DFT results

r²SCAN+rVV10 predicts that InCl [P4/nmm] has an electron effective mass for density of states calculations of 1.14 m_e, a lightest principal electron mass of 0.36 m_e, an electron effective mass in the heaviest direction of 0.45 m_e, an interband spacing to the next-higher band at the electron band edge of 1.15 eV, a valence-band DOS effective mass of 2.04 m_e and a smallest principal effective mass of holes of 0.66 m_e. PBEsol, harmonic gives Li3PrSb2 [P-3m1] a maximum phonon frequency (PBEsol) of 398 cm⁻¹, a largest imaginary phonon frequency from PBEsol (shown as negative, 0 if none) of 0 cm⁻¹, a softest optical mode frequency at q = 0 in GGA-PBEsol (negative if unstable) of 90 cm⁻¹, an average Sb vibrational frequency (PBEsol) of 101 cm⁻¹ and a DFT-PBEsol per-axis ⟨u²⟩^(1/2) of Sb at T = 298 K of 0.092 Å. r²SCAN predicts that PdBe5 [P63mc] has an enthalpy of formation of -0.30 eV atom⁻¹. r²SCAN gives BaNi2Ge2 [I4/mmm] a spectral bandwidth of optical hyperbolicity of 0.00 eV, a chroma C* of 11, a lightness index L* of 71, a redness (a*) of 9, a colour coordinate b* of 6 and a minimum ħω_p over polarizations of 3.25 eV. a fit to the RPA's screening (on r²SCAN's bands) gives GeO2 [I-42d] an inverse screening length of 1.31 Å⁻¹. r²SCAN+rVV10 gives Cs2TiOF4 [P4mm] an atomic volume of 21.1 Å3/atom. PBEsol with the coupling to phonons gives Sr2AgAu [Amm2] a Sommerfeld coefficient of 7.21 mJ/(mol K²). Experiment gives PbCu2O2 (C2/c) a band gap of 1.7 eV (powder, optical measurement). HSE06 gives PbCu2O2 [C2/c] a theoretical energy gap of 1.59 eV.